{"formula": "ordered GeS₀.₅Se₀.₅", "case": "isolated sheet", "xc": "HSE06@PBE", "theoretical minimum vertical band gap [eV]": 1.599}
{"formula": "ordered Na₀.₅Li₀.₅Ta₀.₅Nb₀.₅O₃", "sg": "C2", "xc": "optB88-vdW", "theoretical minimum vertical band gap [eV]": 3.845}
{"formula": "BVO₄", "sg": "I4̄", "case": "+1.6% axial strain in the [110] direction", "xc": "r2SCAN meta-GGA", "theoretical minimum vertical band gap [eV]": 3.293}
{"formula": "10H-silicon carbide", "sg": "P3m1", "expt.": "SiC (3C, F-43m): smallest direct gap 6.0 eV (298 K)", "xc": "HSE06@PBE", "theoretical minimum vertical band gap [eV]": 4.181}
{"formula": "cubic zirconia", "sg": "Fm3̄m", "case": "pressurized to 3 GPa", "expt.": "ZrO2 (monoclinic, P21/c) at ambient pressure: smallest direct gap 5.3 eV (electron energy loss spectroscopy)", "xc": "r2SCAN meta-GGA", "theoretical minimum vertical band gap [eV]": 4.358}
{"formula": "Ba₂TeO₅", "sg": "C2/c", "xc": "LAK", "theoretical minimum vertical band gap [eV]": 3.331}
{"formula": "CsGeBr₂I", "sg": "Amm2", "xc": "GW (G0W0 from PBE)", "theoretical minimum vertical band gap [eV]": 1.633}
{"formula": "indium monotelluride (InTe)", "sg": "C2/m", "expt.": "InTe (tetragonal TlSe-type, I4/mcm): band gap 0.4 eV (77 K, scanning tunnelling spectroscopy)", "xc": "PBE0", "remark": "doubtful: the step to a band edge, which was taken from another method's bands, may not hold here", "theoretical minimum vertical band gap [eV]": 1.210}
{"formula": "LaTaN2O", "sg": "Fmmm", "case": "+1% uniaxial strain along [010]", "expt.": "unstrained LaTaN2O (alloy, Imma): band gap 2.0 eV (optical measurement)", "xc": "HSE06@PBE", "theoretical minimum vertical band gap [eV]": 1.861}
{"formula": "ordered Hf₀.₇₅Ti₀.₂₅O₂", "sg": "I4̄2m", "xc": "HSE06 hybrid DFT", "theoretical minimum vertical band gap [eV]": 5.203}
{"formula": "Al₆P₅As", "sg": "P3m1", "xc": "HSE06@PBE", "theoretical minimum vertical band gap [eV]": 3.027}
{"formula": "Ba2SrTi3O9", "sg": "Amm2", "xc": "DFT (PBEsol)", "theoretical minimum vertical band gap [eV]": 2.247}
{"formula": "SnMgO₂", "sg": "P2₁/m", "xc": "PBE+D3(BJ)", "theoretical minimum vertical band gap [eV]": 2.149}
{"formula": "zinc-blende boron phosphide", "case": "(001) plane strained biaxially by +0.8%", "expt.": "BP (F-43m): smallest direct gap 4.25 eV (film, photo- and electroreflectance)", "xc": "PBE0@PBE", "theoretical minimum vertical band gap [eV]": 4.813}
{"formula": "ScInAlN₃", "sg": "P3m1", "case": "+1.5% axial strain in the [112̄0] direction", "xc": "LAK", "theoretical minimum vertical band gap [eV]": 2.448}
{"formula": "ordered PbS₀.₅Se₀.₅", "sg": "P4/nmm", "expt.": "PbS0.5Se0.5 (alloy, Fm-3m): band gap 0.33 eV (300 K)", "xc": "DFT (PBEsol)", "theoretical minimum vertical band gap [eV]": 0.153}
{"formula": "magnesium indium selenide (MgIn₂Se₄)", "case": "isolated sheet", "xc": "DFT (PBE)", "theoretical minimum vertical band gap [eV]": 0.842}
{"formula": "lithium metaarsenate (LiAsO₃)", "sg": "R3̄c", "case": "(0001) plane strained biaxially by +1.5%", "xc": "DFT (PBEsol)", "theoretical minimum vertical band gap [eV]": 2.349}
{"formula": "2H-LiNbS2", "sg": "P63/mmc", "case": "at 2 GPa", "xc": "DFT (PBEsol)", "theoretical minimum vertical band gap [eV]": 1.638}
{"formula": "LiBiHf₂O₆", "sg": "C2/m", "xc": "HSE06@PBE", "theoretical minimum vertical band gap [eV]": 4.305}
{"formula": "ordered Sc₀.₅In₀.₂₅Al₀.₂₅N", "sg": "P2/m", "xc": "GW (G0W0 from PBE)", "theoretical minimum vertical band gap [eV]": 2.728}
{"formula": "Li₂Be₂CS", "sg": "P4mm", "xc": "mBJ", "theoretical minimum vertical band gap [eV]": 2.792}
{"formula": "rock-salt rubidium hydride", "sg": "Fm3̄m", "expt.": "optical gap 4.91 eV (at an unstated temperature, by optical transmission)", "xc": "DFT (PBEsol)", "theoretical minimum vertical band gap [eV]": 2.695}
{"formula": "Ge3Si", "sg": "P-6m2", "xc": "HSE06 hybrid DFT", "theoretical minimum vertical band gap [eV]": 0.739}